Computed values

Calculations on PbZnSSe (space group P63mc) with r²SCAN+rVV10 (remark: without LO-TO splitting) yield a highest Γ-point phonon frequency of 261 cm⁻¹.
With r2SCAN meta-GGA, we obtain for anti-ReO3 Cu3N (+1.6% biaxial strain in the (110) plane) (remark: without LO-TO splitting) a highest Γ-point phonon frequency of 679 cm⁻¹. In experiments on Cu3N (cubic anti-ReO3, Pm-3m), the highest zone-centre phonon is 629.1 cm⁻¹ (film, FTIR reflectivity and transmissivity).
With r2SCAN meta-GGA, we obtain for CaZnSSe (space group P-4m2) a calculated lowest direct bandgap of 2.180 eV.
With GGA-PBEsol, we obtain for KLuPo2 (space group P63/mmc) a formation energy per atom of -1.0 eV per atom.
Calculations on CuPt-ordered Ga0.5Al0.5As (space group R3m) with GGA-PBEsol yield a calculated lowest direct bandgap of 0.812 eV.
Calculations on CsRbLiGaH6 (space group P3m1) with r²SCAN+SOC yield an electron effective mass m* of 0.42 m_0.
Calculations on IrRu3 (space group P63/mmc) with GGA-PBEsol yield a cell volume per atom of 13 Å³/atom.
Calculations on CaIr2As2 (space group I4/mmm) (on the lattice of SrIr2As2) with PET-MAD-S 1.6 (machine-learned potential) yield a frequency of the lowest Γ-point optical mode (negative values denote imaginary frequencies) of 82.69 cm⁻¹.
Calculations on Ba2Sb (space group Fm-3m) with GGA-PBEsol (remark: doubtful: two programs disagree under PBEsol) yield an EPC constant λ of 0.299.
With GGA-PBEsol, we obtain for CsAlC2S3O3 (space group P1) (remark: doubtful: the cell and its end members may not have kept one structure) an energy of mixing ΔE_mix (reference states: CsAlC2O6 and CsAlC2S6, both in space group R-3) of 55.72 meV per atom.
Calculations on Sc3Pb2 (space group R-3m) with GGA-PBEsol yield a DOS within ~0.2 eV of EF of 1.280 states/eV per atom, a G_Hill of 26.16 GPa, an E_VRH of 67.72 GPa, a c11 of 84.17 GPa, a c12 of 41.73 GPa and a c13 of 37.39 GPa.
With LAK, we obtain for CuTlSe2 (space group P-4m2) (remark: doubtful: it includes the strain energy of another functional's geometry) a formation energy per atom of -0.3 eV per atom. Measurements on CuTlSe2 (I-42d) find a formation enthalpy of -97.91 kJ/mol (298 K, EMF).
With r2SCAN meta-GGA, we obtain for Ga2AlP2As (space group I-4m2) (-1.5% biaxial strain in the (001) plane) an E_strain of 4.475 meV per atom and an average in-plane stress (tensile positive) of -2.219 GPa.
Calculations on Pt2Si2SO5 (space group Cm) with rVV10 yield a formation energy per atom of -1.3 eV per atom.
With r2SCAN meta-GGA, we obtain for Pb3MgSe2Te2 (space group R3m) a calculated lowest direct bandgap of 1.038 eV.
With MACE-MPA-0 (machine-learned potential), we obtain for ZrCoGe (space group P4/nmm) a compression modulus of 152 GPa.
With TASK, we obtain for GaAl3BAs5 (space group R3m) a calculated lowest direct bandgap of 0.723 eV.
With r2SCAN meta-GGA, we obtain for Sc2CuPd (space group Fm-3m) an electrical resistivity at 300 K of 16 μΩ·cm.
With GGA-PBEsol, we obtain for α-CdSO4 a cell volume per atom of 12 Å³/atom. Measurements on it find a volume of 12.12 Å³/atom (diffraction).
With GGA-PBEsol, we obtain for Mn2CoNi9 (space group P-3m1) a formation energy per atom of -0.1 eV per atom.
With B1WC, we obtain for ScGaN2 (space group P4/nmm) a calculated lowest direct bandgap of 1.471 eV.
With GGA-PBEsol, we obtain for Li3H2F (space group P-3m1) a formation energy per atom of -1.3 eV per atom.
With GFN1-xTB (tight binding), we obtain for CGe9Si2 (space group P3m1) a DOS within ~0.4 eV of EF of 0.172 states/eV per atom.
With GGA-PBEsol, we obtain for ordered LaTa0.5Nb1.5Ir2 (space group C222) (remark: without LO-TO splitting) a highest Γ-point phonon frequency of 276 cm⁻¹.
Calculations on K2PbGeBr6 (space group R3) (at 3 GPa) with DFT-LDA (remark: doubtful: it relaxed to a cell whose proportions differ from the given one's by over 8%) yield a frequency of the lowest Γ-point optical mode (negative values denote imaginary frequencies) of 32.11 cm⁻¹.
With r2SCAN meta-GGA, we obtain for CuPd3 (space group I4/mmm) a frequency of the lowest Γ-point optical mode (negative values denote imaginary frequencies) of 119.5 cm⁻¹.
With GGA-PBEsol, we obtain for FrAg3S2 (space group P-3m1) (remark: without LO-TO splitting) a highest Γ-point phonon frequency of 362 cm⁻¹.
Calculations on Mg3Y2Mn (space group P4/mmm) with AM05 yield a DOS within ~0.4 eV of EF of 0.986 states/eV per atom, a spin polarisation in the vicinity of the Fermi level of -12.23 % and a max. atomic spin moment ms of 3.605 Bohr magnetons.
Calculations on MoTaNbAl9 (space group Fmm2) with GGA-PBEsol yield an electrical resistivity at 300 K of 79 μΩ·cm.
With PBEsol+D3, we obtain for PbCaS2 (space group R-3m) a cell volume per atom of 24 Å³/atom.
Calculations on Ba2BiTaO6 (space group C2/m) (+2% biaxial strain in the (100) plane) with GGA-PBEsol (remark: without LO-TO splitting) yield a highest Γ-point phonon frequency of 738 cm⁻¹.
With r2SCAN meta-GGA, we obtain for La3Y3Zn3AlGa2 (space group Imm2) a mean nearest-neighbour (NN) distance of gallium for a coordination number of 8 of 3.180 Å.